DFT results

Compound; Space group; Case; Theory; Volume [A^3/atom]; measured
N-Nb2O5; C2/m; -1.2% biaxial strain in the (001) plane; DFT-r2SCAN; 13.9; unstrained Nb2O5 (C2/c): volume 11.91 Å³/atom (diffraction)
cubic magnesium polonide; F4̄3m; -; DFT-PBEsol; 36.5; -
α-alane (aluminum hydride); -; at p = 10 GPa; DFT (LDA); 6.5; AlH3 (Pnnm) at ambient pressure: volume 9.52 Å³/atom (293 K, diffraction)
rhombohedral AlPdSr₂; R3m; -; PET-OMat-S (machine-learned potential); 34.8; -
rhombohedral Al₄CuCo₂; R3̄m; -; DFT-PBEsol; 12.9; -
rhombohedral Sn₄AgAu₂; R3̄m; at p = 6 GPa; DFT-PBEsol; 22.0; -
YSc2Sb3; I4/mmm; -; PET-OMAD-S (machine-learned potential); 25.9; -
SrPd2In; Pmmn; -; DFT-r2SCAN; 23.9; -
BaSrAl4S8; C222; -1% biaxial strain in the (100) plane; DFT-HSE06; 24.3; -
tetragonal RuTi₂Si₂; P4/mbm; -0.8% uniaxial strain parallel to [100]; DFT-r2SCAN; 14.5; -
Li8SnGeO8; Amm2; -; DFT-PBEsol; 10.0; -
orthorhombic ZnMg₂S₂Te; Cmc2₁; -; DFT-HSE06; 24.7; -
orthorhombic MgHF; Cmmm; -; DFT-r2SCAN; 10.4; -
monoclinic Zn₂Si₂P₃Bi; C2; -; DFT-r2SCAN; 21.3; -
As3InS6; Cmc21; -; DFT-r2SCAN; 25.8; -
orthorhombic strontium zirconate; Cmcm; at p = 2.5 GPa; PET-MAD-S 1.6 (machine-learned potential); 13.7; SrZrO3 (Pnma) at ambient pressure: volume 13.79 Å³/atom (diffraction)
tetragonal TaTi₅Sb₂; P4̄m2; -2% uniaxial strain parallel to [001]; MACE-MPA-0 (machine-learned potential); 17.5; -
rhombohedral ordered Mg₀.₄Hg₀.₂Zn₀.₄Se; R3m; -; SevenNet-l3i5 (machine-learned potential); 26.4; -
rhombohedral VTiN₂; R3̄m; +2.4% uniaxial strain parallel to [112̄0]; DFT-PBEsol; 9.0; -
hexagonal chromium titanium aluminum carbide; P6₃/mmc; -2% uniaxial strain parallel to [0001]; MACE-MPA-0 (machine-learned potential); 10.6; -
tetragonal ZnRu₃Si₂; P4/mmm; at p = 3 GPa; DFT-PBEsol; 12.5; -
cubic Ru₇Ni; Fm3̄m; -; DFT-PBEsol; 13.0; -
orthorhombic AlCuAgNi; Pmmm; +3% isotropic strain within the (001) plane; mBEEF; 13.2; -
cubic Ti₃Fe₄Si; Im3̄m; at p = 5 GPa; PET-OMat-S (machine-learned potential); 11.9; -